Task: estimate the RPBE result for Tb4GaSbS9 (space group Aea2).
Answer: volume 23 Å³/atom
Experimentally, it has a volume of 21.94 Å³/atom (293 K, diffraction).

Task: estimate the rVV10 result for barium manganite (BaMnO3) (space group P63mc).
Answer: volume 14 Å³/atom
Experiment gives BaMnO3 (P63/mmc) a volume of 13.03 Å³/atom (diffraction).

Task: estimate the r2SCAN+D4 result for CaC2-type potassium superoxide.
Answer: volume 17 Å³/atom
In the lab, it shows a volume of 18.16 Å³/atom (diffraction).

Task: estimate the DFT (PBEsol) result for neodymium hexaboride (NdB6) (space group Pm-3m).
Answer: volume 10 Å³/atom
In the lab, NdB6 (Pm-3m) shows a volume of 10.05 Å³/atom (diffraction).